Computed values

crystal & space group & system & functional & remark & result & observed \\
\hline
YNiAu & P21/c & Ag substituting for Au, 1 in 8 & r2SCAN & - & substitution energy E$_{sub}$ 0.9 eV & - \\
(100)-oriented tetragonal VTiN surface & #129 & 7.5 Å thick film & rVV10 & doubtful: it includes the strain energy of another functional's geometry & surface formation energy 3.0 J/m2 & - \\
cubic TiS2 & Fd-3m & - & PBEsol & - & atomic volume 19 Å³ per atom & TiS2 (C2/m): volume 39.12 Å³/atom (diffraction) \\
(10$\bar{1}$0)-oriented hexagonal Ni$_5$Si surface & #189 & 7.3 Å thick film & r2SCAN & - & calculated band-gap energy 0.0 eV & - \\
Pt$_2$Hf & - & thin film exposing the (101) face, approximately 13 Å in thickness, {301}-oriented with respect to the parent tetragonal axes & HISS+SOC & - & calculated band-gap energy 0.0 eV & - \\
hexagonal SnTi$_2$ & #194 & Sn-site Bi (Bi$_{\mathrm{Sn}}$), on 1 of 12 sublattice sites & PBEsol & doubtful: the average over energy may be far from the value at the Fermi level itself, and can even change the other way & mean density of states in a window of roughly ±0.4 eV centred on E$_F$ 0.944 states/eV per atom & - \\
BaSrAg2Au2Sn2Se8 & P2 & - & PBE0 & - & calculated band-gap energy 1.9 eV & - \\
tetragonal Al$_4$Ni$_2$CoTi & #123 & - & HSEsol & - & mean density of states in a window of roughly ±0.4 eV centred on E$_F$ 0.328 states/eV per atom & - \\
(10$\bar{1}$0)-oriented trigonal AlIn$_2$As$_3$ surface & #164 & 16.9 Å thick film & PBEsol & - & calculated band-gap energy 0.0 eV & - \\
TiNb2Cu & P4mm & - & BEEF-vdW & - & mean density of states in a window of roughly ±0.2 eV centred on E$_F$ 0.971 states/eV per atom; Fermi-surface average of v$_F$ 3.273 10⁵ m/s & - \\
orthorhombic CuNiY & #51 & - & PBEsol & - & calculated band-gap energy 0.0 eV & - \\
triclinic WTaS$_3$Se & #1 & Se-site Cl (Cl$_{\mathrm{Se}}$) (next to 2 Ta and 1 W), on 1 of 4 sublattice sites & rVV10 & - & mean density of states in a window of roughly ±0.4 eV centred on E$_F$ 0.395 states/eV per atom & - \\
cubic BiCu$_7$O$_{12}$ & #204 & neutral C interstitial (C$_{\mathrm{i}}$), 40-atom cell, μ$_i$ = μ$_i$(pure element) & vdW-DF2 & doubtful: it includes the strain energy of another functional's geometry & energy of formation 1.4 eV & - \\
(100)-oriented tetragonal KHI$_2$ surface & #140 & 3.9 Å thick film & vdW-DF3-opt1 & - & IP 6.5 eV & - \\
trigonal HfSeTe & #156 & - & r2SCAN+D3(BJ) & - & mean density of states in a window of roughly ±0.4 eV centred on E$_F$ 0.160 states/eV per atom & - \\
CaY2As2 & P4/mbm & (100) surface, 11.6 Å film & vdW-DF-cx & doubtful: it includes the strain energy of another functional's geometry & surface formation energy 1.6 J/m2 & - \\
FeRhCoGa & F-43m & (110) surface, 6.2 Å film & HSE06 & - & mean density of states in a window of roughly ±0.2 eV centred on E$_F$ 0.269 states/eV per atom; spin polarization P close to the Fermi level 0.23 %; largest local spin magnetic moment μ$_{spin}$ 3.490 Bohr magnetons & - \\
monoclinic tin(II) selenide & #11 & 2D form, 4 ML & LDA & doubtful: the cells may differ in a second way, such as a distortion that only some of them made, so their differences needn't come from the stated change & effective mass of electrons 0.08 m_e & - \\
rhombohedral cadmium cyanamide & #166 & Cd-site Pb (Pb$_{\mathrm{Cd}}$), on 1 of 13 sublattice sites & r2SCAN & - & lattice constant a 3.577 Å; c-axis length 14.60 Å; mean distance between the dopant and its 6 nearest neighbours 2.589 Å; volume change per atom 2.007 % & - \\
(010)-oriented triclinic CoY$_6$Br$_{10}$ surface & #2 & 8.0 Å thick film & HISS & - & calculated band-gap energy 1.0 eV & - \\
rhombohedral Al$_2$Bi$_2$SrO$_7$ & #155 & Bi-site Pb (Pb$_{\mathrm{Bi}}$), on 1 of 8 sublattice sites & DD-RSH-CAM & - & calculated highest occupied to lowest unoccupied eigenvalue gap 3.283 eV; total spin magnetic moment of the cell 1 Bohr magnetons; largest local spin magnetic moment μ$_{spin}$ 0.202 Bohr magnetons & - \\
hexagonal Al$_3$PtTi$_2$ & #194 & - & EAM (force field) & doubtful: it relaxed to a cell whose proportions differ from the given one's by over 8% & lowest optical phonon frequency at Γ (imaginary shown as negative) -58.36 cm⁻¹ & - \\
Co2CuSn4 & R-3m & (10-11) surface, 3.5 Å film & r2SCAN & - & mean nearest-neighbour distance 2.489 Å; distance between the top and bottom atomic planes of the slab 2.020 Å; shortest interatomic distance d$_{min}$ 2.457 Å & - \\
monoclinic GaIr$_2$YCa & #5 & neutral Ca-on-Y antisite (Ca$_{\mathrm{Y}}$), 35 atoms/cell & r2SCAN & - & mean density of states in a window of roughly ±0.4 eV centred on E$_F$ 0.461 states/eV per atom & - \\
(110)-oriented cubic CoMn$_2$V surface & #225 & 8.0 Å thick film & r2SCAN & doubtful & surface formation energy 2.1 J/m2 & - \\
tetragonal Al$_8$RhY$_2$ & #123 & - & HSE06 & - & mean density of states in a window of roughly ±0.4 eV centred on E$_F$ 0.260 states/eV per atom; modulus of rigidity (Hill average) 72.56 GPa; Young's modulus E in the Hill approximation 172.4 GPa; single-crystal elastic constant C11 197.3 GPa; single-crystal elastic constant C12 36.92 GPa; single-crystal elastic constant C13 41.17 GPa & - \\
(010)-oriented monoclinic Ag$_2$CaBa$_2$S$_4$ surface & #12 & 6.1 Å thick film & SOGGA & - & IP 3.3 eV & - \\
Sc2Pd2Ag & P4/mbm & (100) surface, 3.7 Å film & PBEsol & - & calculated band-gap energy 0.0 eV & - \\
(101)-oriented tetragonal Ni$_2$CoV$_3$ surface & #123 & 9.8 Å thick film & HSE06 & doubtful: it includes the strain energy of another functional's geometry & surface formation energy 3.2 J/m2 & - \\
trigonal Al$_2$ScN$_3$ & #156 & neutral vacancy on the N sublattice (V$_{\mathrm{N}}$) (site 4 of 6), 48 atoms/cell & PBEsol & doubtful & total spin magnetic moment of the cell 0.125 Bohr magnetons; largest local spin magnetic moment μ$_{spin}$ 0.013 Bohr magnetons & - \\
rhombohedral NiPd$_2$Co$_4$ & #160 & - & r2SCAN & - & mean density of states in a window of roughly ±0.4 eV centred on E$_F$ 0.966 states/eV per atom; spin polarization P close to the Fermi level -68.44 %; largest local spin magnetic moment μ$_{spin}$ 2.037 Bohr magnetons & - \\
monoclinic HgAg$_2$GeSe$_2$Te$_2$ & #5 & Ag-site Na (Na$_{\mathrm{Ag}}$), on 1 of 8 sublattice sites & N12 & - & calculated highest occupied to lowest unoccupied eigenvalue gap 0.060 eV & - \\